First-principles data

PdNi in P-3m1, -2% biaxial strain in the (0001) plane by GGA-PBE => density of states within about 0.2 eV of the Fermi level 1.865 states/eV per atom, mean Fermi velocity 2.276 10⁵ m/s, spin polarisation near the Fermi level -71.91 %, largest spin moment on one atom 0.809 μB
B2 LaHg by AM05 => energy of formation -0.53 eV/atom
monoclinic ordered GaP0.5As0.5 in Cm, no. 8, (010) in-plane biaxial strain of +2.4% by revPBE => calculated smallest direct gap 0.618 eV; vs observed: GaP0.5As0.5 (alloy, F-43m): smallest direct gap = 2.04 eV (polycrystal, 1e+17 carriers per cm³, 300 K, electroreflectance)
tetradymite-type Sb2SeTe2, (0001) in-plane biaxial strain of +0.8% by PBE+D3(BJ) => energy relative to the unstrained cell 0.909 meV/atom, mean in-plane stress, positive in tension 0.617 GPa
hexagonal ZnTe (zinc telluride) in P63mc, no. 186 by GGA-PBE => volume 29.4 Å³/atom; vs observed: ZnTe (F-43m): volume = 28.08 Å³/atom (diffraction)
C15 MgZn2 in Fd-3m, no. 227 by PET-MAD-S 1.6 (machine-learned potential) => energy of formation -0.17 eV/atom; vs observed: MgZn2 (MgZn2 type (C14), P63/mmc): formation enthalpy = -32.7 kJ/mol (298 K)
trigonal ordered Ga0.25Al0.75N in P3m1, no. 156 by GW (G0W0@PBE) => calculated smallest direct gap 5.016 eV; vs observed: Ga0.25Al0.75N (alloy, P63mc): band gap = 5.2 eV (film, doped, 295 K, photoluminescence)
orthorhombic Ti3NbSi8 in C222, no. 21 by GGA-PBEsol => energy of formation -0.67 eV/atom
cubic Laves phase ZrV2, (001)-plane biaxial strain: +2.4%, cell clamped out of plane by LDA => density of states within about 0.2 eV of the Fermi level 1.912 states/eV per atom, energy relative to the unstrained cell 17.86 meV/atom, mean in-plane stress, positive in tension 7.226 GPa
Ni4GeSi3 in R3, +1% biaxial strain in the (0001) plane, other dimensions held by GGA-PBEsol => density of states within about 0.2 eV of the Fermi level 0.346 states/eV per atom, energy relative to the unstrained cell 2.897 meV/atom, mean in-plane stress, positive in tension 3.940 GPa
trigonal Ge2SbInTe5 in P3m1, no. 156, P3m1 configuration, 40% heteroatomic pairs by r²SCAN => calculated band gap 0.00 eV
WC-type hafnium mononitride by SevenNet-0 (machine-learned potential) => shear modulus (Hill average) 106.3 GPa, Young's modulus (Hill average) 279.3 GPa, energy relative to the rocksalt structure 292.4 meV/atom, Poisson's ratio (Hill average) 0.313, longitudinal speed of sound in a polycrystal 5.416 km/s, transverse speed of sound in a polycrystal 2.824 km/s; vs observed: HfN (Fm-3m): shear modulus = 141 GPa (isotropic average), Poisson's ratio = 0.28 (sound velocity); HfN (fcc, Fm-3m): Young's modulus = 530 GPa
trigonal ordered MoS0.5Se1.5 in P-3m1, no. 164, P-3m1 configuration, 20% heteroatomic pairs by GFN1-xTB (tight binding) (remark: doubtful: it relaxed to a cell whose proportions differ from the given one's by over 8%) => energy relative to the P3m1 order 1.738 meV/atom
cubic Ba2LuTaO6 (barium lutetium tantalate) in Fm-3m, no. 225 by HSE => calculated smallest direct gap 5.027 eV
AgCrS2 in C2/m, -2.4% biaxial strain in the (001) plane by AM05 => largest spin moment on one atom 2.491 μB; vs observed: unstrained AgCrS2 (R3m): ordered moment = 2.66 μB (for Cr, 1.5 K, neutron powder diffraction)
trigonal In2AlP3 in P3m1, no. 156 by GGA-PBE (remark: without LO-TO splitting) => top optical phonon 416 cm-1